At the r2SCAN+rVV10 level, K5InSe4 [P21/m] shows a B_0 of 17 GPa.
According to r2SCAN+U, Rb2MgMnF6 [Fm-3m] has a B_0 of 74 GPa.
According to r2SCAN+U, Mg2W3O8 [P63mc] has a heat of formation of -2.32 eV/atom.
According to HSEsol, O2F2 [C2] has a volume of 20.2 Å³/atom.
At the r2SCAN+rVV10 level, K2NaGaSb2 [Ibam] shows a ρ of 3.59 g/cm3, a decomposition energy (negative if stable) of -28 meV atom⁻¹ and an E_coh of 2.50 eV/atom.
According to derived from AMSET without the carriers' screening of phonons (r2SCAN's bands fitted to HSE06's, with spin-orbit coupling), and from the phonons' Boltzmann equation (r2SCAN), MgSnSb2 [I-42d] (temperature: 300) has a ZT_max (p-type, T = 900 K, κ_ph scaled from 300 K) of 0.79.
At the r2SCAN level, LiNi6O7 [C2/m] shows a maximum atomic magnetic moment μ_max of 1.57 μ_B, a magnetization of 0.00 T, an abs((N_↑ − N_↓)/(N_↑ + N_↓)) at E_F of 0.00 % and an energy advantage of parallel spin alignment over the best alternative arrangement of -75 meV per magnetic atom.
At the r2SCAN level, CuZnS2 [R3m] shows a smallest eigenvalue of the plasma frequency tensor of 0.11 eV, a ratio of the two largest principal plasma energies (smaller/larger) of 1, a solar absorptance α_s (flat surface) of 75 %, a visible light transmittance of a film 10 nm thick of 85 %, a −Re(ε)/Im(ε) at a wavelength of 633 nm of 0.00 and a reflectance R at λ = 633 nm of 14 %.
According to r2SCAN+U, almandine garnet Fe3Al2Si3O12 has a heat of formation of -2.71 eV/atom. Experiment gives it a formation enthalpy of -1267.2 kcal/mol (almandine).
At the r2SCAN level, Lu2IBr5 [P4322] shows a heat of formation of -1.98 eV/atom.
At the r2SCAN level, Fe2RuTe6 [P-31m] shows a ρ of 8.22 g/cm3, a decomposition energy (negative if stable) of 72 meV atom⁻¹ and an E_coh of 3.37 eV/atom.
At the r2SCAN+rVV10 level, molybdenum trioxide [P4mm] shows a magnetic moment per atom of 0.00 μ_B/atom.
According to r2SCAN+rVV10, SrPtH4 [C2/c] has a B_0 of 46 GPa.
At the HSE06 level, Sm3CuGeS7 [P63] (remark: 4f levels left out) shows a calculated smallest direct gap of 2.89 eV.
According to r2SCAN+rVV10, Ba3Bi4 [P213] has a B_0 of 25 GPa.
At the r2SCAN+rVV10 level, CdAl22SiSb24 [P-42m] shows a heat of formation of -0.19 eV/atom.
According to r2SCAN+rVV10, the Nb2I5Br(011) surface [Pmmn] has a VBM depth below vacuum of 4.93 eV.
At the r2SCAN's bands fitted to HSE06's (with spin-orbit coupling) level, Cu3TaTe2Se2 [Cmm2] (temperature: 900, bands: hse06, carriers: electrons, doping: 19) shows a band gap used in the calculation (HSE06 with spin-orbit coupling) of 1.87 eV.
At the r2SCAN+U level, delafossite LaCuO2 [R-3m] shows a position of the strongest Raman peak above 50 cm⁻¹ of 302 cm-1, a scattering efficiency S of the strongest band at Raman shifts above 50 cm⁻¹ of 316.7 10⁻⁹ per cm and steradian, a total Raman scattering efficiency above 50 cm⁻¹ (excluding LO modes) of 346.7 10⁻⁹ per cm and steradian, a fraction of the total integrated Raman intensity in the strongest peak of 91 % and a highest Γ-point phonon frequency without LO–TO splitting of 637 cm-1. When LaCuO2 (R-3m) is measured, the highest zone-centre phonon is 652 cm⁻¹ (3-layer polytype, powder, Raman).
According to the Bethe-Salpeter equation (on r2SCAN's bands), Cs2PtC18H18Cl6 [P-3m1] has a Bethe-Salpeter binding energy E_b of the first singlet exciton of 0.614 eV, an energy of the first non-dark singlet exciton relative to the lowest singlet of 614 meV and a ΔE_ST of 343.1 meV.
At the PBEsol level, Zr3InN [Pm-3m] shows a magnetic moment per atom of 0.00 μ_B/atom.
According to PBEsol, Sr3Nb4O9 [C2/m] has a magnetic moment per atom of 0.00 μ_B/atom.
According to r2SCAN+rVV10, Mg2InSbTe2 [R3m] has a calculated band gap of 1.16 eV.
According to r2SCAN, Co2Pt6BeSi3 [F-43m] has a heat of formation of -0.59 eV/atom.
At the r2SCAN level, NaCaLuZn3O6 [P212121] shows a volume of 11.5 Å³/atom.
According to r2SCAN, Al2Si7C7N2 [Pmn21] has an ion-clamped dielectric constant (r²SCAN) of 5.98.
At the r2SCAN level, the Ga2IrNb3O12(001) surface [P21/c] shows a VBM depth below vacuum of 6.38 eV.
According to r2SCAN, Ba7HfTi6O21 [R3] has a heat of formation of -3.44 eV/atom.
At the r2SCAN+rVV10 level, ScSbS3 [Pnma] shows a ρ of 3.21 g/cm3, a decomposition energy (negative if stable) of 81 meV atom⁻¹ and an E_coh of 4.43 eV/atom.
At the r2SCAN level, NaPb2IO6 [Pa-3] shows a ρ of 7.58 g/cm3, a decomposition energy (negative if stable) of -39 meV atom⁻¹ and an E_coh of 3.57 eV/atom.
At the r2SCAN+U level, CuSiBO4 [I-4] shows a G of 67 GPa and an E of 174 GPa.
At the r2SCAN level, KNaLiP7 [P212121] shows a ρ of 1.85 g/cm3, a decomposition energy (negative if stable) of 33 meV atom⁻¹ and an E_coh of 3.15 eV/atom.